Calculations on SrGaSiH [P3m1, #156] with r²SCAN yield a mean atomic volume of 18.7 Å3/atom. Experiment gives it a volume of 19.00 Å³/atom (diffraction).
With GGA-PBEsol, we obtain for the (001) surface of V4GaS8 [F-43m] (14.4 Å film) a net spin moment of 0.27 μ_B/atom.
With GGA-PBE, we obtain for the (11-20) surface of LaBiS3 [P3m1] (6.9 Å film) an electron affinity χ of 3.15 eV.
Calculations on iseite (Mn₂Mo₃O₈) with GGA-PBE (remark: not the ground state; doubtful: this method may have relaxed the cell to another structure than the given one) yield an electronic density of states near the Fermi level (within about 0.4 eV) of 0.217 states/eV per atom, a spin polarization near the Fermi level of 30.44 % and a maximum local spin moment of 4.400 Bohr magnetons. When it is measured, the ordered moment is 4.2 μB (for Mn, 2 K, neutron powder diffraction).
With r2SCAN+D4, we obtain for the neutral N interstitial (Nᵢ) in LaGa₂ [P6/mmm, #191] (24-atom cell, Ga-rich) (remark: doubtful: it includes the strain energy of another functional's geometry) a ΔEf of -0.96 eV.
Calculations on Ga₄AlN₃P₂ [R3m, #160] with MACE-MPA-0 (machine-learned potential) yield a formation enthalpy of -0.44 eV per atom.
Calculations on a (110)-oriented Ru₂PtCoAl₂ surface [P4mm, #99] (6.2 Å film) with GGA-PBE yield a net spin moment of 0.46 μ_B/atom.
Calculations on a (112̄0)-oriented AlBN₂ surface [P3m1, #156] (7.1 Å film) with r2SCAN+rVV10 yield a calculated minimum direct energy gap of 2.875 eV.
Calculations on InGa2P3 [Imm2] with HSE06@PBE yield a calculated band gap of 2.11 eV.
With r2SCAN+D3(BJ), we obtain for an isolated sheet of ordered Hf₀.₅Zr₀.₅Se₂ [P2/c, #13] (1 layer) an electron affinity χ of 5.04 eV.
Calculations on a (110)-oriented WAl₄ surface [I4/m, #87] (4.6 Å film) with BLYP yield a calculated band gap of 0.00 eV.
With MACE-MPA-0 (machine-learned potential), we obtain for In-site Mg (MgIn) in CuPt-ordered In₀.₅Ga₀.₅As (1 in 7) a substitutional energy of -0.54 eV.
Calculations on bismuth manganite [R3c, #161] with r²SCAN yield a calculated band gap of 0.00 eV. Measurements on BiMnO3 (monoclinic distorted perovskite, C2/c) find a band gap of 0.9 eV (powder, soft X-ray emission and absorption).
Calculations on a neutral Co-on-Nb antisite (CoNb) in ordered Ta₀.₅Nb₀.₅Co₂ [F4̄3m, #216] (24-atom cell, from the pure elements) with MACE-MPA-0 (machine-learned potential) yield a ΔEf of 0.52 eV.
Calculations on S substituting for P in Al2PAs [R3m] (1 in 7) with GGA-PBEsol yield a lattice parameter a of 3.933 angstrom, a cell parameter along the c axis of 19.28 angstrom, a ⟨dNN⟩ (dopant site, 4-fold coordination) of 2.448 angstrom and a relative change in volume per atom of -0.595 %.
With GGA-PBE, we obtain for a (112̄0)-oriented potassium metaantimonate surface [R3̄, #148] (8.1 Å film) an electron affinity χ of 3.81 eV.